crystal & symmetry & observed & theory & theoretical bandgap energy [eV] \\
\hline
La2Th2O7 & P-4m2 & - & HSE06 & 4.21 \\
orthorhombic Na₂KBO₃ & No. 59 & - & r2SCAN & 3.64 \\
monoclinic NbY₂LiO₆ & No. 14 & - & HSE06 & 5.15 \\
monoclinic NbLaBa₂O₆ & No. 12 & - & PBEsol & 3.11 \\
α′H-dicalcium silicate & No. 62 & - & r2SCAN & 4.84 \\
Cd2AuInTe4 & I-42m & - & r²SCAN+rVV10 & 0.34 \\
Li2CaSi & P63/mmc & - & HSE06 & 0.42 \\
monoclinic yttrium niobate & - & band gap = 4.1 eV (powder, absorption edge and luminescence excitation) & PBE & 3.69 \\
ScFeRh2 & P4/mmm & - & PBE & 0.00 \\
rhombohedral chromium(III) chloride & - & optical gap = 1.76 eV (single crystal, low-temperature absorbance) & r²SCAN+U+rVV10 & 2.63 \\
tetragonal PdRb₂H₄ & No. 136 & - & HSE06 & 4.33 \\
SrThV2O8 & I-4m2 & - & DD-r²SCANH with spin-orbit coupling & 5.70 \\
orthorhombic Ni₃Rb₂Se₄ & No. 70 & - & HSE06 & 1.84 \\
tetragonal indium monoselenide & No. 82 & InSe (γ, R3m): band gap = 1.29 eV & vdW-DF3-opt2 & 0.78 \\
MnIr2B3 & P-62m & - & r2SCAN & 0.00 \\
hexagonal Zr₅N₃ & No. 189 & - & HSE06 & 0.00 \\
tetragonal Pb₅Cs₄ & No. 79 & - & HSE06 & 1.08 \\
MnNb3O6 & Immm & - & r2SCAN & 0.00 \\
monoclinic dicopper tin trisulfide & - & - & r2SCAN & 0.00 \\
trigonal Cd₂SrP₂ & No. 164 & band gap = 1.29 eV (a direct gap, at 298 K, by photoluminescence, on a powder) & r²SCANh & 1.68 \\
triclinic NbSiCl₈ & No. 2 & - & HSE06 & 2.20 \\
PbAl2O4 & Ama2 & - & HSE06 & 5.22 \\
tetragonal GaCsSe₂ & No. 119 & - & r²SCAN+rVV10 & 1.51 \\
tetragonal CrMnN₂ & No. 122 & - & r2SCAN & 0.00 \\